DFT results

PBE+D3(BJ) gives ordered Mg$_{0.125}$Zn$_{0.875}$O [Cm] (+2% [100] uniaxial strain) a theoretical energy band gap of 1.17 eV.
DFT-LDA gives Al1 As6 Ga5 [R3] ((0001) in-plane biaxial strain of +3.6%, no out-of-plane cell relaxation) a theoretical energy band gap of 0.00 eV.
DFT-LDA predicts that Hf2 Mo1 N4 Nb1 [P3m1] has a theoretical energy band gap of 0.00 eV.
DFT-LDA predicts that MoNiCu [P3m1] (on the lattice of CoNiCu) has a theoretical energy band gap of 0.00 eV.
GW (G₀W₀@PBEsol) predicts that K1 Li1 N2 Sn1 [P$\bar{4}$m2] ((100) in-plane biaxial strain of +1%, no out-of-plane cell relaxation) has a theoretical energy band gap of 1.18 eV.
DFT (PBEsol) gives B2 Co3 Lu1 [P6/mmm] a theoretical energy band gap of 0.00 eV. Experimentally, it has a band gap of 0 eV (a metal, no gap).
WC gives Be1 Li1 P1 [P4/nmm] a theoretical energy band gap of 1.11 eV.
DFT (PBE) gives Mo1 Sb2 [Pnnm] (lattice fixed to that of CrSb$_{2}$) a theoretical energy band gap of 0.00 eV.
r2SCAN meta-GGA predicts that Ge1 Mo1 Si3 Zr1 [Amm2] (-2.25% [100] uniaxial strain) has a theoretical energy band gap of 0.00 eV.
AM05 gives ordered Sn$_{0.25}$Ge$_{0.25}$Si$_{0.5}$O$_{2}$ [P2/m] a theoretical energy band gap of 2.15 eV.
GLLB-SC predicts that fluorite cadmium fluoride (P = 4.5 GPa) has a theoretical energy band gap of 6.33 eV. In experiments on CdF2 (Fm-3m) at ambient pressure, the band gap is 8.0 eV (approximate value).
DFT (PBEsol) predicts that ordered Cd$_{0.8}$Zn$_{0.2}$O [R$\bar{3}$m] ((0001) plane strained biaxially by +0.8%) has a theoretical energy band gap of 0.00 eV. In experiments on Cd0.8Zn0.2O (alloy, Fm-3m), the optical gap is 2.52 eV (film, Optical gap).
r2SCAN meta-GGA gives Ga3 O6 Sc1 [R$\bar{3}$] (R$\bar{3}$-ordered, unlike-pair fraction 50%) a theoretical energy band gap of 3.96 eV.
PBE0@PBE predicts that antimony trisulfide [C2/m] has a theoretical energy band gap of 2.00 eV. Measurements on Sb2S3 (orthorhombic stibnite, Pnma) find a band gap of 1.7 eV (single crystal, optical absorption).
r2SCAN meta-GGA gives Ag1 In1 Ni2 [P$\bar{6}$m2] ((0001) plane strained biaxially by +3%) a theoretical energy band gap of 0.00 eV.
r2SCAN meta-GGA predicts that RuFeNiAl [F-43m] has a theoretical energy band gap of 0.00 eV.
rVV10 predicts that ordered W$_{0.25}$Mo$_{0.75}$Te$_{2}$ [Imm2] (-0.75% [001] uniaxial strain) has a theoretical energy band gap of 0.74 eV.
optB88-vdW gives ordered W$_{0.75}$Mo$_{0.25}$S$_{0.5}$Se$_{1.5}$ [P3m1] (uniaxial ε_[11$\bar{2}$0] = +2.4%, ε$_{⊥}$ = 0) a theoretical energy band gap of 0.61 eV.
HSE06@PBE gives Pt1 Rb2 S2 [Immm] a theoretical energy band gap of 2.29 eV.
r2SCAN meta-GGA gives Hf1 Mo3 N6 Ti2 [P3m1] ((0001) plane strained biaxially by -0.8%) a theoretical energy band gap of 0.00 eV.
r²SCAN+SOC predicts that ZrWGe4 [P2] has a theoretical energy band gap of 0.00 eV.
rVV10 predicts that Ba1 I2 P1 Y1 [P$\bar{6}$m2] (P = 6 GPa) has a theoretical energy band gap of 0.24 eV.
revTPSS predicts that Hf2 N4 Ti1 V1 [P4mm] (-3.6% [100] uniaxial strain) has a theoretical energy band gap of 0.00 eV.
PBE0 predicts that cuprous chromite [R$\bar{3}$m] (remark: not the ground state) has a theoretical energy band gap of 3.72 eV. In the lab, CuCrO2 (R-3m) shows a band gap of 3.2 eV.